First-principles data

When delafossite AgTaN₂ ((0001) plane strained biaxially by -1%) is calculated with DFT-r2SCAN, the conduction-band effective mass is 0.36 mₑ.
When Tl3AsS3 in R3m (+2.25% shear strain between [0001] and [11-20]) is calculated with WC, the conduction-band effective mass is 0.30 mₑ.
We ran PBE+D3(BJ) on quartz (silicon dioxide) in P3₂21 ((112̄0) plane strained biaxially by -0.75%) and found that its conduction-band effective mass is 0.49 mₑ. As measured, SiO2 (amorphous) has an electron mass of 0.5 m_e (film, tunnelling effective mass, thermally grown thin oxide, Fowler-Nordheim tunnelling).
When monoclinic Pb₃Ti₂SnO₉ in Cm is calculated with mBJ, the conduction-band effective mass is 1.23 mₑ.
We ran DFT-PBE on orthorhombic ordered Mg₀.₂₅Cd₀.₂₅Zn₀.₅O in Amm2 (uniaxial strain ∥ [010]: +1.5%) and found that its conduction-band effective mass is 0.18 mₑ.
When orthorhombic ordered Si₀.₅Sn₀.₅ZrO₄ in Amm2 is calculated with DFT-PBEsol, the conduction-band effective mass is 0.35 mₑ.
When tetragonal LaScNb₂O₈ in I4̄ is calculated with mBJ, the conduction-band effective mass is 6.09 mₑ.
When monoclinic In₂Ga₃AlN₆ in Cm ((100) plane strained biaxially by +0.75%) is calculated with BLYP, the conduction-band effective mass is 0.13 mₑ.
When orthorhombic ordered W₀.₇₅Mo₀.₂₅S₂ in Imm2 is calculated with PBE+D3(BJ) (remark: doubtful), the conduction-band effective mass is 0.54 mₑ.
We ran DFT-PBEsol on monoclinic BaBeS₄ in P2₁/c (remark: doubtful) and found that its conduction-band effective mass is 0.63 mₑ.
We ran DFT (LDA) on GaAl2N3 in P3m1 and found that its conduction-band effective mass is 0.29 mₑ.
We ran DFT-PBEsol on cubic cadmium gallium sulfide (CdGa₂S₄) in Fd3̄m (lattice fixed to that of CdIn₂S₄) and found that its conduction-band effective mass is 0.06 mₑ. Experiment gives unstrained CdGa2S4 (I-4) an electron mass of 0.19 m_e (single crystal, in the basal plane, 10 K, analysis of measured exciton spectra).
When trigonal ScInAl₂O₆ in P3̄m1 is calculated with DFT (LDA), the conduction-band effective mass is 0.44 mₑ.
When W2Mo2S3Se5 in Pm (-1.2% biaxial strain in the (001) plane) is calculated with PBE+D3(BJ) (remark: doubtful), the conduction-band effective mass is 0.58 mₑ.
When rhombohedral BaMgSe₂ in R3̄m is calculated with DFT-PBEsol, the conduction-band effective mass is 0.40 mₑ.
We ran GFN1-xTB (tight binding) on 27R-SiC in R3m and found that its conduction-band effective mass is 0.57 mₑ. Experimentally, SiC (α, P63mc) has an electron mass of 0.6 m_e (averaged effective mass).
We ran rVV10 on monoclinic ordered Ta₀.₂₅Nb₀.₇₅N in C2 (remark: doubtful: the k-points may have missed a band edge, or a crossing of bands) and found that its conduction-band effective mass is 0.50 mₑ.
When a sheet of GeSn2S3Se3 is calculated with DFT (LDA), the conduction-band effective mass is 0.32 mₑ.
When hexagonal MoSeTe in P6̄m2 is calculated with DFT (LDA), the conduction-band effective mass is 0.70 mₑ.
When Ruddlesden-Popper distrontium titanate in I4/mmm ((110) plane strained biaxially by -1%) is calculated with DFT-PBE (remark: doubtful), the conduction-band effective mass is 0.63 mₑ.
We ran revTPSS on monoclinic Ge₅Si₉ in Cm and found that its conduction-band effective mass is 0.25 mₑ.
When Ga2AlN3 in P3m1 (+2.25% shear strain between [1-100] and [0001]) is calculated with DFT (LDA), the conduction-band effective mass is 0.20 mₑ.
When cubic perovskite lead metastannate (uniaxial strain ∥ [001]: +2%) is calculated with LDA (VWN), the conduction-band effective mass is 0.23 mₑ.
We ran DFT (LDA) on trigonal ZrSiC₂ in P3m1 and found that its conduction-band effective mass is 0.72 mₑ.
When RbVCrO6 in Imma is calculated with DFT-r2SCAN, the conduction-band effective mass is 0.50 mₑ.
When tetragonal SnZnO₂ in P4mm is calculated with DFT (LDA) (remark: doubtful), the conduction-band effective mass is 0.34 mₑ.
When a nanosheet of SnSSe (isotropic in-plane strain of +3%) is calculated with PBE+SOC, the conduction-band effective mass is 0.38 mₑ.
When Dion–Jacobson layered perovskite CsLaNb₂O₇ (uniaxial strain ∥ [100]: +1%) is calculated with DFT-r2SCAN, the conduction-band effective mass is 0.55 mₑ.
When ScSnGeSbSe5 in P3m1 (+1% biaxial strain in the (0001) plane) is calculated with rVV10 (remark: doubtful), the conduction-band effective mass is 0.54 mₑ.
When tetragonal Ba₃ZrHf₂O₉ in P4/mmm (uniaxial strain ∥ [001]: -1.5%) is calculated with revPBE, the conduction-band effective mass is 0.49 mₑ.
We ran DFT-PBEsol on HgMg4Te5 in I-4 and found that its conduction-band effective mass is 0.16 mₑ.
We ran DFT-PBEsol on TaNbO5 in I4mm (at 8 GPa) and found that its conduction-band effective mass is 0.38 mₑ.